{"compound": "Ge2BiAsTe5", "space_group": "P3m1", "method": "HSEsol", "computed direct band gap [eV]": 0.635}
{"compound": "MgZnO2", "space_group": "Cm", "method": "GGA-PBEsol", "computed direct band gap [eV]": 1.810, "experiment": "MgZnO2 (alloy, P63mc): band gap = 4.5 eV (film)"}
{"compound": "matlockite-type BaFBr", "space_group": "P4/nmm", "method": "GGA-PBEsol", "computed direct band gap [eV]": 4.658, "experiment": "optical gap = 7.6 eV (excitation spectrum threshold)"}
{"compound": "TlGeBrI2", "space_group": "Cm", "system": "cell parameters taken from CsGeBrI2", "method": "LDA (VWN)", "computed direct band gap [eV]": 0.718}